Task: estimate the PET-OMat-S (machine-learned potential) result for HgBa2P2 (I4/mmm).
Answer: volume 36 A^3/atom

Q: What does DFT (r2SCAN) give for Mo4NbAl (P-3m1)?
A: The volume is 16 A^3/atom.

Task: estimate the PBE0 result for CdAg2GeTeSe3 (Cm).
Answer: volume 28 A^3/atom

Task: estimate the DFT (LDA) result for AlGa2In2As5 (I-4m2).
Answer: volume 24 A^3/atom

Task: estimate the DFT (r2SCAN) result for Ni7Ge (Fm-3m).
Answer: volume 11 A^3/atom

Experimentally, unstrained WB (I41/amd) has a volume of 10.27 Å³/atom (diffraction).
Task: estimate the TM result for beta-WB (Cmcm) (+0.5% uniaxial strain along [001]).
Answer: volume 10 A^3/atom

Task: estimate the DFT (PBEsol) result for ZnCd2SeTe2 (Cmc2_1).
Answer: volume 30 A^3/atom

Q: What does SCAN give for PbCs2Cl5Br (I4mm)?
A: The volume is 33 A^3/atom.

Q: What does MS0 give for TiPtAl (P63/mmc)?
A: The volume is 15 A^3/atom.

Task: estimate the hybrid DFT (HSE06) result for Ni3IrCo5 (P31m) (remark: doubtful: the cell isn't fully relaxed).
Answer: volume 12 A^3/atom

Q: What does hybrid DFT (HSE06) give for PdCoP (P4/nmm)?
A: The volume is 12 A^3/atom.

Task: estimate the SevenNet-0 (machine-learned potential) result for ScYRb2Se4 (P2/m).
Answer: volume 30 A^3/atom

Task: estimate the DFT (PBEsol) result for Pb4SnSeTe4 (C2/m) (+1% uniaxial strain along [001]).
Answer: volume 32 A^3/atom

As measured, LaCuOS (P4/nmm) has a volume of 17.00 Å³/atom (diffraction).
Task: estimate the DFT (r2SCAN) result for LaCuOS (P4/nmm).
Answer: volume 17 A^3/atom

Q: What does DFT (r2SCAN) give for TaCu3Se3Te (R3m)?
A: The volume is 24 A^3/atom.

In experiments on Ag (P63/mmc), the volume is 17.81 Å³/atom (diffraction).
Q: What does DFT (r2SCAN) give for 2H-Ag?
A: The volume is 17 A^3/atom.